| crystal | symmetry | system | theory | volume [Å³/atom] | lab value |
|---|---|---|---|---|---|
| Mg2STe | P3m1 | - | DFT-PBEsol | 27 | - |
| AlCu | P21/m | - | PET-OMAD-S (machine-learned potential) | 13 | AlCu (C2/m): volume = 14.03 Å³/atom (diffraction) |
| Sn3Ge5 | No. 8 | (001) plane strained biaxially by +1% | DFT-HSE06 | 28 | - |
| Ba2ZnF6 | P-3m1 | +0.75% uniaxial strain along [0001] | DFT-r2SCAN | 15 | - |
| Pd4AuCu | No. 123 | - | DFT-r2SCAN | 15 | - |
| SrPbSe2 | No. 123 | - | DFT-HSE06 | 30 | - |
| Ba2CaMoO6 | C2/m | - | SevenNet-0+D3(BJ) (machine-learned potential) | 15 | Ba2CaMoO6 (Fm-3m): volume = 14.71 Å³/atom (diffraction) |
| TaNb2Sb3 | No. 109 | - | HISS | 21 | - |